| Compound | Space group | System | Functional | Remark | Result | measured |
|---|---|---|---|---|---|---|
| ZrNb5N6 | R32, No. 155 | neutral N vacancy, 48-atom supercell | r2SCAN+D3(BJ)-ATM+SOC | - | average DOS within approximately ±0.4 eV of the Fermi level 0.301 states/eV per atom | - |
| Cu2ZrTe3 | C2/m, No. 12 | - | N12 | - | average DOS within approximately ±0.4 eV of the Fermi level 0.122 states/eV per atom | - |
| CsZn2BO3Cl2 | R32 | - | HSE06 | - | calculated largest gap near EF 5.632 eV; calculated energy gap between occupied and unoccupied states 5.632 eV | - |
| Rb2AsP2 | Fmmm, No. 69 | neutral Rb vacancy (8-fold site), 50-atom cell, μi = μi(pure element) | GGA-PBEsol | - | E_f 1.68 eV | - |
| HfAgGe2 (101) surface | P4/nmm, No. 129 | 7.1 Å slab | r2SCAN+rVV10 | - | average DOS within approximately ±0.2 eV of the Fermi level 0.410 states/eV per atom | - |
| Ba6Sr8Ni | R-3 | (0001) surface, 13.9 Å film | MACE-MPA-0 (machine-learned potential) | - | surface energy γ 0.24 J/m² | - |
| BaZnO2 | P3_121, No. 152 | - | r²SCAN | - | bulk modulus K 93 GPa | - |
| V3Ga2N | P4132 | F substituting for N, 1 in 4 | mBEEF | - | average DOS within approximately ±0.4 eV of the Fermi level 0.636 states/eV per atom | - |
| SrNiCu2 | R-3m | (11-20) surface, 8.2 Å film | TM | doubtful: it includes the strain energy of another functional's geometry | surface energy γ 1.38 J/m² | - |
| TlSe-type In0.5Ga0.5Te | - | Y incorporated on the In sublattice, 1/8 substitution | HSE06 | - | calculated largest gap near EF 0.283 eV; calculated energy gap between occupied and unoccupied states 0.000 eV | - |
| Ca3PbH2 (110) surface | Cmcm, No. 63 | 13.9 Å slab | LDA | - | electron work function 3.07 eV | - |
| MgZr3N4 | I4/mmm | - | r²SCAN | - | ΔEf -1.80 eV/atom | - |
| Sr2SnO4 | Cmce | Rb substituting for Sr, 1 in 8 | LDA | doubtful | calculated largest gap near EF 2.266 eV | undoped Sr2SnO4 (Cmce): optical gap 4.6 eV (roughly, at an unstated temperature, by optical absorption) |
| Ti6PdIn | Pm-3, No. 200 | - | r²SCAN | - | average DOS within approximately ±0.4 eV of the Fermi level 1.190 states/eV per atom | - |
| Sr7H12Br2 | P-6, No. 174 | neutral H vacancy (14-fold site), 63-atom supercell | r2SCAN+D3(BJ)-ATM | - | calculated largest gap near EF 2.313 eV; calculated energy gap between occupied and unoccupied states 1.187 eV | - |
| HgGe2Se2Te | Cm, No. 8 | - | MACE-MPA-0 (machine-learned potential) | - | average volume per atom 25.7 Å³/atom | - |